Calculated properties

the (100) orthorhombic CaAg2GeS4 surface (space group I222, No. 23) (13.5 Å film) was studied in HSE06 hybrid DFT, where its ionisation energy equals 6.34 eV.
the (010) orthorhombic Cd2HgSeTe2 surface (space group Cmc21, No. 36) (11.7 Å film) was studied in HSE06 hybrid DFT, where its ionisation energy equals 5.78 eV.
Within rVV10, a nanosheet of monoclinic CuC4N2H4Cl2 (space group C2/m, No. 12) (1 layer) is found to have an ionisation energy of 5.71 eV.
Within r2SCAN+rVV10, the (001) surface of Tl2CO3 (space group C2/m) (12.8 Å film) is found to have an ionisation energy of 5.76 eV.
the (010) monoclinic Zn3Se2Te surface (space group Cc, No. 9) (12.3 Å film) was studied in HSE12, where its ionisation energy equals 6.24 eV.
Within HSE06+D3, a sheet of Hf3S3Se2Te (space group Cm) (2 layers) (remark: doubtful) is found to have an ionisation energy of 5.45 eV.
the (100) monoclinic SrTiO3 surface (space group P21/m, No. 11) (21.5 Å film) was studied in GGA-PBEsol, where its ionisation energy equals 5.53 eV. In the lab, SrTiO3 (cubic perovskite, Pm-3m) shows an ionisation energy of 7.5 eV ((001) face, photoelectron spectroscopy).
Within HSE06@PBE, the (11-20) trigonal CdHgZnTe3 surface (space group P3m1, No. 156) (6.7 Å film) is found to have an ionisation energy of 5.59 eV.
Within HISS, the (001) orthorhombic Sr2SiO4 surface (space group Fddd, No. 70) (16.1 Å film) is found to have an ionisation energy of 7.44 eV.
the (100) tetragonal Ba2TeH2 surface (space group I4/mmm, No. 139) (13.0 Å film) was studied in HSE06 hybrid DFT, where its ionisation energy equals 2.72 eV.
the (11-20) trigonal Cs2FeF6 surface (space group P-3m1, No. 164) (12.2 Å film) was studied in GGA-PBEsol, where its ionisation energy equals 5.54 eV.
the (100) tetragonal CsNaPo surface (space group P4/nmm, No. 129) (10.7 Å film) was studied in GGA-PBEsol, where its ionisation energy equals 3.58 eV.
the (001) monoclinic SnGe2 surface (space group C2/m, No. 12) (8.2 Å film, hydrogen-capped) was studied in r2SCAN meta-GGA, where its ionisation energy equals 4.39 eV.
Within r2SCAN meta-GGA, the (010) monoclinic ordered GaP0.5As0.5 surface (space group P21/m, No. 11) (5.9 Å film) is found to have an ionisation energy of 5.07 eV.
The (001) surface of SrPo (space group Fm-3m) (13.5 Å film) was studied in v2-sregTM, where its ionisation energy equals 4.54 eV.
Within HSE06 hybrid DFT, S_Br (next to 2 Ca and 1 Mn) in a sheet of Ca2MnBr6 (1 in 18) is found to have an ionisation energy of 7.51 eV.
A (11-20) surface slab of YTlGeBr6 (about 14 Å thick (on the ordered crystal's own axes), with I for the outermost Br) was studied in r2SCAN meta-GGA, where its ionisation energy equals 6.72 eV.
the (11-20) trigonal Hg2ZnSe3 surface (space group P3m1, No. 156) (4.2 Å film) was studied in r2SCAN meta-GGA, where its ionisation energy equals 5.75 eV.
Within r2SCAN meta-GGA, the (11-20) rhombohedral InScO3 surface (space group R3m, No. 160) (6.8 Å film) is found to have an ionisation energy of 6.33 eV.
Within r2SCAN+rVV10, the (100) orthorhombic SrCrMn2F8 surface (space group Cmmm, No. 65) (7.0 Å film) (remark: not the ground state) is found to have an ionisation energy of 3.88 eV.
Within HSE06 hybrid DFT, the (010) monoclinic CuIn2Se3Cl surface (space group Cm, No. 8) (6.1 Å film) is found to have an ionisation energy of 6.10 eV.
Within sX-LDA, the (100) orthorhombic Cd2ZnS2Te surface (space group Imm2, No. 44) (4.1 Å film) is found to have an ionisation energy of 6.09 eV.
Within GGA-PBEsol, a nanosheet of ScBi2SbSe6 (remark: doubtful) is found to have an ionisation energy of 5.70 eV.
A nanosheet of monoclinic SbSeO (space group C2, No. 5) (2 layers) was studied in rev-vdW-DF2, where its ionisation energy equals 5.29 eV.
the (110) cubic Cs2GeBr6 surface (space group Fm-3m, No. 225) (15.1 Å film) was studied in GGA-PBEsol, where its ionisation energy equals 6.35 eV.
Within r2SCAN meta-GGA, the (11-20) surface of SrPuO4 (space group R-3m) (3.9 Å film) is found to have an ionisation energy of 4.29 eV.
the (100) monoclinic AlB2P2As surface (space group C2, No. 5) (10.3 Å film) was studied in vdW-DF3-opt1, where its ionisation energy equals 5.00 eV.
A nanosheet of monoclinic ordered Hf0.6Ti0.4S0.4Se1.6 (space group C2/m, No. 12) (1 layer) was studied in HSE06+D3(BJ) (remark: doubtful: this k-mesh is coarse for a metal), where its ionisation energy equals 5.95 eV.
the (010) monoclinic ordered In0.6Al0.4P surface (space group C2/m, No. 12) (3.7 Å film) was studied in GGA-PBEsol, where its ionisation energy equals 4.79 eV.
Within r2SCAN meta-GGA, the (001) B-Ta2O5 surface (8.0 Å film) is found to have an ionisation energy of 8.67 eV.
the (11-20) rhombohedral ordered Sc0.2In0.6Ga0.2N surface (space group R3m, No. 160) (5.2 Å film) was studied in HISS, where its ionisation energy equals 5.65 eV.
Within r2SCAN+D3(BJ)-ATM, the (110) orthorhombic BeCd2O3 surface (space group Cmc21, No. 36) (15.0 Å film) is found to have an ionisation energy of 5.55 eV.